First-principles data

Crystal & Symmetry & System & Functional & Remark & Volume per atom [A^3/atom] & measured \\
\hline
β-Ga2Se3 & - & +1.5% biaxial strain parallel to (010) & r²SCAN & - & 25.8 & unstrained Ga2Se3 (Cc): volume = 24.56 Å³/atom (diffraction) \\
Ta2W5 & I4/mmm & - & r²SCAN & - & 16.4 & - \\
In2GaAl3As6 & P-4m2 & - & r²SCAN & - & 24.6 & - \\
TaNb2Mo5 & I4/mmm & -1% biaxial strain parallel to (001) & rev-vdW-DF2 & - & 16.3 & - \\
Ba2Tl2O5 & Ima2 & +2.4% biaxial strain parallel to (001) & r²SCAN & - & 18.7 & unstrained Ba2Tl2O5 (Pnma): volume = 18.17 Å³/atom (diffraction) \\
V2TiSiC4 & P3m1 & uniaxial strain ε = +1.5% along [0001] & HSE06 & - & 11.4 & - \\
NiAl2 & Fm-3m & - & MS1 & - & 14.9 & - \\
MgHf2B6 & P6/mmm & - & LDA & - & 9.4 & - \\
Pb4ZnTeSe4 & I4/m & - & PBEsol & - & 27.4 & - \\
SnCd2Zn3Te6 & P3m1 & - & rVV10 & - & 34.5 & - \\
KNaAg2Se2 & P-3m1 & - & PBEsol & - & 24.0 & - \\
Sn3PO4F3 & R3 & - & PBEsol & doubtful & 17.1 & volume = 17.34 Å³/atom (diffraction) \\
Ga4Te2SeS & R3m & - & PET-MAD-S 1.6+D3(BJ) (machine-learned potential) & - & 26.4 & - \\
Rb2CdZnAs2 & P-6m2 & - & PBEsol0 & - & 29.6 & - \\
layered α-LiAlO2 & - & - & PBEsol & - & 8.0 & LiAlO2 (P41212): volume = 10.43 Å³/atom (345 K, diffraction) \\
CaLa2VO6 & R-3 & - & PET-OMat-S (machine-learned potential) & - & 13.8 & - \\
RuCuBi2O6 & R3 & external pressure of 2 GPa & optPBE-vdW & not the ground state & 12.9 & - \\
BeMg3Te4 & Cm & - & PET-OMAD-S (machine-learned potential) & - & 30.2 & - \\
Cd2Sn2ZnSe5 & R3m & - & PET-MAD-S 1.6 (machine-learned potential) & - & 30.3 & - \\
ordered MgS0.5Te0.5 & R3m & - & LDA & - & 26.7 & - \\
MgHg2Se2Te & Imm2 & - & PET-OMat-S (machine-learned potential) & - & 31.6 & - \\
Ba2CoAuN & P4/mmm & - & r²SCAN & - & 23.4 & - \\
L12 TiCo3 & Pm-3m & - & PBEsol & - & 11.2 & volume = 11.80 Å³/atom (diffraction) \\
Hf4PbGeAs6 & I-42m & - & MACE-MPA-0 (machine-learned potential) & - & 19.6 & - \\
Na2CdSnCl6 & R3 & - & PET-MAD-S 1.6 (machine-learned potential) & - & 26.3 & - \\
ordered Mo0.75W0.25N & P-6m2 & uniaxial strain ε = +0.8% along [11-20] & PET-OMat-S (machine-learned potential) & - & 10.2 & - \\
PbGeTe4 & I422 & +0.5% biaxial strain parallel to (001) & PBEsol & - & 29.8 & - \\
Li2HgSnTeSe3 & Cm & - & r²SCAN & - & 27.8 & - \\
Rb2PdCd2Cl8 & C2/m & - & mBEEF & - & 28.5 & - \\
wurtzite-derived Zn2SbN3 & - & - & MS-PBEl & - & 13.2 & - \\
CsRbBr2F2 & I4mm & external pressure of 3 GPa & PBEsol & - & 25.2 & - \\
Mg3Zn5S5Se3 & P3m1 & - & r²SCAN & - & 21.9 & - \\